DFT results

We ran r2SCAN meta-GGA on CuGaAl₂O₅ in P2₁/m and found that its average volume per atom is 10.0 A^3/atom.
When Ti₂FeNi in Fm3̄m is calculated with r2SCAN meta-GGA, the ΔE_f is -0.27 eV per atom. As measured, Ti2FeNi (alloy, Pm-3m) has a formation enthalpy of -136.8 kJ/mol (300 K, solution calorimetry in liquid Al).
When CdTh₄Te₃ in Im3̄m is calculated with r2SCAN+rVV10, the modulus of rigidity (G) is 21 GPa and the modulus of elasticity in tension is 58 GPa.
When Cu₂MgO₄ in Fd3̄m (bands: r2scan) is calculated with constrained RPA (on r2SCAN's bands without spin), the Hubbard parameter U of the frontier d bands in the constrained random-phase approximation is 2.8 eV, the Hund's exchange J_H of the frontier d bands from constrained RPA is 0.37 eV, the correlation strength U/W of the frontier d bands from constrained RPA is 2.05 and the ion-to-ion electron-transfer cost over the orbitals' spread due to hopping is 2.59.
We ran r2SCAN+U on Mg2VO3 in P-3m1 and found that its K_0 is 172 GPa.
When Y₂CoSe₂F₄ in P6₃/mmc is calculated with r2SCAN+rVV10, the average volume per atom is 15.7 A^3/atom.
We ran r2SCAN meta-GGA on Ta₃CoB₄ in C2/m and found that its D_calc is 12.95 g/cm^3, its formation energy with respect to competing phases is 18 meV per atom, its E_coh is 7.41 eV per atom and its total DOS at the Fermi energy is 0.31 per eV per atom.
We ran r2SCAN meta-GGA on Ca3ZrO5 in C2/m and found that its computed band gap is 4.50 eV.
We ran r2SCAN+rVV10 on ordered ZnSe₀.₅S₀.₅ in Pna2₁ and found that its ΔE_f is -0.89 eV per atom.
When Ba₆Hf₃TaMoReO₁₈ in Pm is calculated with r2SCAN meta-GGA, the E(lowest collinear) − E(spin spiral) is 7.6 meV per magnetic atom, the spin rotation per unit length along the spiral propagation direction is 193 ° per nm, the spin-spiral wavelength λ is 19 Å and the angle away from parallel or antiparallel alignment for the spiral's nearest rotating spins is 68 degrees.
We ran r2SCAN meta-GGA on MgMn₂GaGe₂ in P4mm and found that its average volume per atom is 17.0 A^3/atom.
We ran HSE06 hybrid DFT on BeWN₂ in Pnnm and found that its computed minimum direct band gap is 2.43 eV.
When BeSi₂O₅ in C2/m is calculated with HSE06 hybrid DFT, the computed minimum direct band gap is 7.50 eV.
When the (210) surface of TlCuF₆ in Fm3̄m is calculated with r2SCAN meta-GGA (remark: may be polar), the surface energy σ is 0.61 J/m2.
When α″-Fe₈N is calculated with r2SCAN meta-GGA, the D_calc is 7.58 g/cm^3, the formation energy with respect to competing phases is -27 meV per atom, the E_coh is 4.74 eV per atom and the total DOS at the Fermi energy is 0.36 per eV per atom. Experimentally, Fe8N (I4/mmm) has a density of 7.5 g/cm³ (x-ray density).
When Al₄Si₂C₅ in R3̄m is calculated with r2SCAN+rVV10, the D_calc is 3.12 g/cm^3 and the E_coh is 5.78 eV per atom.